Computed values

1. W₃TaRh₂ in Fmm2: PET-MAD-S 1.6 (machine-learned potential) (remark: without LO-TO splitting) maximum zone-center phonon frequency (no LO-TO splitting) 340 1/cm
2. TaNb2Au6 in R-3m, at 4 GPa: DFT-r2SCAN unit-cell parameter a 8.011 Å, c 8.187 Å, theoretical density 16.95 g/cm^3, ⟨d_NN⟩ 2.685 Å, shortest bond length from Au to its first coordination sphere 2.668 Å, maximum first-shell bond length around gold 3.003 Å
3. HgCd₂SSe₂ in P3m1, with the lattice vectors of HgZn₂SSe₂: DFT-r2SCAN (remark: without LO-TO splitting) maximum zone-center phonon frequency (no LO-TO splitting) 332 1/cm
4. TaTi₂W₃C₃ in P3m1: PET-OMat-S (machine-learned potential) elastic stiffness coefficient c44 86.54 GPa, polycrystalline Poisson's ratio ν (Hill average) 0.294, polycrystalline longitudinal sound velocity 5.543 km s⁻¹, transverse wave speed c_T in a polycrystalline solid 2.992 km s⁻¹, θ_D^el 423.9 K
5. GaS in R3̄m: rev-vdW-DF2 (remark: doubtful: two programs disagree under rev-vdW-DF2) lattice thermal conductivity κ_L along c at room temperature 2.599 W/(m·K) [lab value: GaS (P63/mmc): thermal conductivity = 10 W/(m K) (single crystal, in the basal plane, 295 K, steady-state heat flow)]
6. Na₂Hg₂TeSe in C2/m: DFT-PBEsol (remark: doubtful) average high-frequency dielectric constant 8.383, static refractive index n(0) averaged over directions 2.895
7. LiSrCuF₆ in P312: TM maximum site-projected spin moment 1.142 Bohr magnetons
8. AgGaGeSe4 in I-4: PET-OMat-S (machine-learned potential) elastic stiffness coefficient c44 23.93 GPa, polycrystalline Poisson's ratio ν (Hill average) 0.259, polycrystalline longitudinal sound velocity 3.214 km s⁻¹, transverse wave speed c_T in a polycrystalline solid 1.834 km s⁻¹, θ_D^el 203.8 K
9. In5P3Sb2 in Imm2: PET-OMAD-S (machine-learned potential) minimum optical phonon frequency ω_min at the Γ point (imaginary modes negative) 31.68 1/cm, direction-averaged lattice contribution to the thermal conductivity at room temperature 8.563 W/(m·K), direction-averaged lattice contribution to the thermal conductivity at room temperature with every element isotopically pure 8.590 W/(m·K)
10. CdZn3O4 in P-4m2, +0.5% uniaxial strain along [001]: DFT-PBEsol E(ε) − E(0) 0.049 meV per atom, uniaxial stress (+ tensile, − compressive) 0.247 GPa
11. Hf₂S in P6₃/mmc, (101̄0) plane strained biaxially by +2.4%, remaining dimensions unchanged: HSE12s+SOC E(ε) − E(0) 23.68 meV per atom, mean in-plane stress σ_∥ (positive = tensile) 7.701 GPa
12. In₂Al₂N₃As in Cm: PET-MAD-S 1.6 (machine-learned potential) minimum optical phonon frequency ω_min at the Γ point (imaginary modes negative) 87.33 1/cm